With PBEsol, we obtain for orthorhombic Sr2Tl2NP (space group Pmmm) (at 0.5 gigapascals) a near-Fermi-level density of states (DOS, window half-width ≈ 0.2 eV) of 0.497 states/eV per atom.

With LDA, we obtain for B2 YMg a near-Fermi-level density of states (DOS, window half-width ≈ 0.2 eV) of 1.248 states/eV per atom and a mean carrier speed at the Fermi energy of 2.859 10⁵ m/s.

With PBEsol, we obtain for rock-salt hafnium nitride a near-Fermi-level density of states (DOS, window half-width ≈ 0.2 eV) of 0.298 states/eV per atom, a mean carrier speed at the Fermi energy of 11.06 10⁵ m/s, a direction-averaged Drude plasma frequency of 9.369 eV and a directionally averaged resistivity–mean free path product of 6.487 10⁻¹⁶ Ω m². As measured, HfN (Fm-3m) has a plasma energy of 8.01 eV (film, 295 K, Drude-Lorentz fit to published optical spectra).

With LDA+SOC, we obtain for tetragonal WNi (space group P4/mmm) (biaxially strained by -1.6% in the (001) plane) a near-Fermi-level density of states (DOS, window half-width ≈ 0.2 eV) of 0.967 states/eV per atom and a mean carrier speed at the Fermi energy of 4.059 10⁵ m/s.

With PBEsol, we obtain for tetragonal Na2TaBiO6 (space group P4/mmm) (+1% uniaxial strain parallel to [100]) (remark: doubtful) a near-Fermi-level density of states (DOS, window half-width ≈ 0.2 eV) of 0.221 states/eV per atom.

With LDA (VWN), we obtain for tetragonal bismuth dioxide (space group P42/mnm) a near-Fermi-level density of states (DOS, window half-width ≈ 0.2 eV) of 0.381 states/eV per atom.

Calculations on Ni (space group Fm-3m) with r2SCAN yield a near-Fermi-level density of states (DOS, window half-width ≈ 0.2 eV) of 1.387 states/eV per atom, a mean carrier speed at the Fermi energy of 3.310 10⁵ m/s, an electron spin polarization in an energy window around EF of -79.74 % and a maximum site-projected spin moment of 0.745 μB. In the lab, Ni (Fm-3m) shows an ordered moment of 0.62 μB (for Ni, neutron scattering).

With PBEsol, we obtain for tetragonal RuNiAl2 (space group P4/mmm) (+1.6% biaxial (001) strain at constant perpendicular cell length) a near-Fermi-level density of states (DOS, window half-width ≈ 0.2 eV) of 0.352 states/eV per atom, a mean carrier speed at the Fermi energy of 5.261 10⁵ m/s, a strain energy of 8.496 meV per atom and a mean in-plane stress σ∥ (positive = tensile) of 6.503 GPa.

Calculations on hexagonal ordered Ni2Si0.5Ge0.5 (space group P-6m2) (in the Pd4SiGe lattice) with PBEsol yield a near-Fermi-level density of states (DOS, window half-width ≈ 0.2 eV) of 0.795 states/eV per atom.

With rSCAN, we obtain for TiRh3 (space group Pm-3m) a near-Fermi-level density of states (DOS, window half-width ≈ 0.2 eV) of 0.860 states/eV per atom.

Calculations on rock-salt tin arsenide (under +3.6% shear between [110] and [001]) with LDA (VWN) yield a near-Fermi-level density of states (DOS, window half-width ≈ 0.2 eV) of 0.335 states/eV per atom and a mean carrier speed at the Fermi energy of 14.21 10⁵ m/s.

With PBEsol, we obtain for a sheet of Mn2VSbTe5 a near-Fermi-level density of states (DOS, window half-width ≈ 0.2 eV) of 0.642 states/eV per atom, an electron spin polarization in an energy window around EF of 55.11 % and a maximum site-projected spin moment of 4.048 μB.

With r2SCAN+rVV10, we obtain for CuGa (space group Pm-3m) a near-Fermi-level density of states (DOS, window half-width ≈ 0.2 eV) of 0.331 states/eV per atom and a mean carrier speed at the Fermi energy of 10.74 10⁵ m/s.

Calculations on hexagonal W2MoN3 (space group P-6m2) with r2SCAN yield a near-Fermi-level density of states (DOS, window half-width ≈ 0.2 eV) of 0.540 states/eV per atom.

With PBE, we obtain for BaCo2As2 (space group I4/mmm) (+4.5% biaxial strain in the (001) plane) a near-Fermi-level density of states (DOS, window half-width ≈ 0.2 eV) of 0.657 states/eV per atom, an electron spin polarization in an energy window around EF of 26.13 % and a maximum site-projected spin moment of 0.551 μB.

Calculations on rhombohedral In2Al2AsSb3 (space group R3m) with PBE yield a near-Fermi-level density of states (DOS, window half-width ≈ 0.2 eV) of 0.040 states/eV per atom.

Calculations on a sheet of NbOS (+1.2% biaxial strain in its plane) with PBEsol yield a near-Fermi-level density of states (DOS, window half-width ≈ 0.2 eV) of 1.195 states/eV per atom, a strain energy of 5.013 meV per atom and a mean in-plane 2D stress (positive = tensile) of 2.361 N/m.

Calculations on θ-TaN (space group P-6m2) with optB88-vdW yield a near-Fermi-level density of states (DOS, window half-width ≈ 0.2 eV) of 0.031 states/eV per atom.

Calculations on tetragonal TiNiSi2 (space group P4/mmm) (biaxially strained by +0.75% in the (010) plane) with PBEsol yield a near-Fermi-level density of states (DOS, window half-width ≈ 0.2 eV) of 0.497 states/eV per atom and a mean carrier speed at the Fermi energy of 4.160 10⁵ m/s.

Calculations on hexagonal HfMoN2 (space group P-6m2) with rSCAN yield a near-Fermi-level density of states (DOS, window half-width ≈ 0.2 eV) of 0.236 states/eV per atom and a mean carrier speed at the Fermi energy of 2.350 10⁵ m/s.

Calculations on SbTaBi2Br2 (space group P-6m2) (on the lattice of SbTaBi2Cl2) with optB88-vdW yield a near-Fermi-level density of states (DOS, window half-width ≈ 0.2 eV) of 0.495 states/eV per atom.

With r2SCAN, we obtain for rhombohedral TiWVC2 (space group R3m) (+3.6% biaxial (0001) strain at constant perpendicular cell length) a near-Fermi-level density of states (DOS, window half-width ≈ 0.2 eV) of 0.410 states/eV per atom, a strain energy of 49.01 meV per atom and a mean in-plane stress σ∥ (positive = tensile) of 18.15 GPa.

With LDA, we obtain for monoclinic SnSi3C2Ge2 (space group Cm) (biaxially strained by -1% in the (001) plane) a near-Fermi-level density of states (DOS, window half-width ≈ 0.2 eV) of 0.088 states/eV per atom.

Calculations on trigonal niobium disulfide (space group P-3m1) (biaxially strained by +2% in the (0001) plane) with r2SCAN+rVV10 yield a near-Fermi-level density of states (DOS, window half-width ≈ 0.2 eV) of 0.670 states/eV per atom, a mean carrier speed at the Fermi energy of 4.228 10⁵ m/s, a strain energy of 8.915 meV per atom and a mean in-plane stress σ∥ (positive = tensile) of 3.671 GPa.

With RPBE, we obtain for rhombohedral Mn2NiCuSb2 (space group R3m) a near-Fermi-level density of states (DOS, window half-width ≈ 0.2 eV) of 0.367 states/eV per atom, an electron spin polarization in an energy window around EF of -0.25 % and a maximum site-projected spin moment of 3.903 μB.

Calculations on NaZn2Ge2 (space group I4/mmm) (at 0.5 GPa) with PBEsol yield a near-Fermi-level density of states (DOS, window half-width ≈ 0.2 eV) of 0.190 states/eV per atom.

Calculations on monoclinic Ag4CuNiSn2 (space group Pm) (+2.4% biaxial (100) strain at constant perpendicular cell length) with PBE yield a near-Fermi-level density of states (DOS, window half-width ≈ 0.2 eV) of 0.371 states/eV per atom, a strain energy of 10.63 meV per atom and a mean in-plane stress σ∥ (positive = tensile) of 3.852 GPa.

Calculations on Fe2CoNi (space group R-3m) with PBEsol yield a near-Fermi-level density of states (DOS, window half-width ≈ 0.2 eV) of 1.276 states/eV per atom, a mean carrier speed at the Fermi energy of 2.383 10⁵ m/s and a maximum site-projected spin moment of 2.369 μB.

With PBE+D3(BJ), we obtain for trigonal TaWS3Se (space group P3m1) a near-Fermi-level density of states (DOS, window half-width ≈ 0.2 eV) of 0.407 states/eV per atom.

With vdW-DF-C09, we obtain for AgCuSe (space group P4/nmm) (+0.5% uniaxial strain along [110]) (remark: doubtful) a near-Fermi-level density of states (DOS, window half-width ≈ 0.2 eV) of 0.084 states/eV per atom.

With LDA, we obtain for RbAgCuBr4 (space group I-4m2) a near-Fermi-level density of states (DOS, window half-width ≈ 0.2 eV) of 0.190 states/eV per atom.

Calculations on CsCl-type LuIr (biaxially strained by +1% in the (001) plane) with PBEsol+SOC (remark: doubtful) yield a near-Fermi-level density of states (DOS, window half-width ≈ 0.2 eV) of 0.238 states/eV per atom and a mean carrier speed at the Fermi energy of 2.419 10⁵ m/s.